DFT results

As measured, unstrained Sr2SnO4 (Cmce) has an optical gap of 4.6 eV (roughly, at an unstated temperature, by optical absorption). Ruddlesden-Popper strontium orthostannate (#139) (-2% (001) biaxial strain) was studied in DFT (PBEsol), where its calculated direct gap E_g,dir equals 3.377 eV.

Al2As2BSb (#8) was studied in DFT (PBE), where its cell volume per atom equals 21.9 Å3/atom.